First-principles data

Task: estimate the SevenNet-l3i5+D3(BJ) (machine-learned potential) result for trigonal IrMgCsCl₆ (space group P312).
Answer: volume 29.1 Å3/atom

Task: estimate the PET-OMat-S (machine-learned potential) result for L12 InAg₃.
Answer: volume 19.0 Å3/atom
Measurements on InAg3 (Pm-3m) find a volume of 17.79 Å³/atom (diffraction).